First-principles data

compound; symmetry; case; theory; remark; highest phonon wavenumber at q = 0 (without LO–TO splitting) [cm⁻¹]; lab value
Ca₅B₃O₉F; Cm; +0.75% axial strain in the [010] direction; r2SCAN; without LO-TO splitting; 1339; -
Ti₃MoSi₂; Fmm2; [010] axis strained by +2%, remaining dimensions unchanged; MACE-MPA-0 (machine-learned potential); without LO-TO splitting; 325; -
Ga₂In₂Te₅Se; Cm; -; PET-OMat-S+D3(BJ) (machine-learned potential); without LO-TO splitting; 237; -
IBr; P21/c; at 3 GPa; rVV10; without LO-TO splitting; 203; -
SrMg₂S₃; P-3m1; -; PET-MAD-S 1.6 (machine-learned potential); without LO-TO splitting; 364; -
Rh2Cu3; I4/mmm; at 16 GPa; r2SCAN; without LO-TO splitting; 289; -
MgCN₂; P6₃/mmc; +1.5% [1-100]/[11-20] shear strain; r2SCAN; without LO-TO splitting; 2317; -
BaMgZnGa₂; I-4m2; +1% axial strain in the [110] direction; PBEsol; without LO-TO splitting; 234; -
SnI₂; P3m1; +3.38% [0001]/[1-100] shear strain; r2SCAN+rVV10; without LO-TO splitting; 152; -
AgIn2AsS2; I-4m2; at 2 GPa; PBEsol; without LO-TO splitting; 302; -
Ca₃CdO₄; Pmmm; (001)-plane biaxial strain: -1.5%, cell clamped out of plane; r2SCAN+D3(BJ)-ATM; without LO-TO splitting; 483; -
WZ GaAs; -; -; PET-MAD-S 1.6 (machine-learned potential); without LO-TO splitting; 260; GaAs (P63mc): highest zone-centre phonon 267 cm⁻¹ (nanostructure, Raman scattering at room temperature)
alpha-Ti; -; -; r2SCAN; "doubtful: differences from other cells or methods may come from unequal k-meshes, smearings or other settings; without LO-TO splitting"; 170; -
Nb₄VRu; P4/mmm; -; SevenNet-0 (machine-learned potential); without LO-TO splitting; 186; -
In5P2As3; Cm; at 1.5 GPa; PBEsol; without LO-TO splitting; 324; -
B5PAsSb3; R3m; -; CHGNet 0.3.0 (machine-learned potential); without LO-TO splitting; 806; -
InGa₅As₆; P31m; -1.5% axial strain in the [11-20] direction; GFN1-xTB (tight binding); without LO-TO splitting; 247; -
CoPtCu; Imm2; -; EAM (force field); without LO-TO splitting; 252; -
MgPdAgIn; F-43m; -; HSE06; without LO-TO splitting; 223; -
CdY4Se7; Cm; -; r2SCAN; without LO-TO splitting; 219; -
antifluorite Li₂O; -; +3% axial strain in the [001] direction; PBEsol; without LO-TO splitting; 536; unstrained Li2O (antifluorite, Fm-3m): highest zone-centre phonon 520 cm⁻¹ (powder, Raman spectroscopy)
In₂PAs; P3m1; -; GFN1-xTB (tight binding); without LO-TO splitting; 342; -
Ba₂N; P4/nmm; cell parameters taken from Ba₂O; PET-MAD-S 1.6 (machine-learned potential); without LO-TO splitting; 510; -
Ag2ZnPbS2Te2; Fmm2; -; PBEsol; without LO-TO splitting; 340; -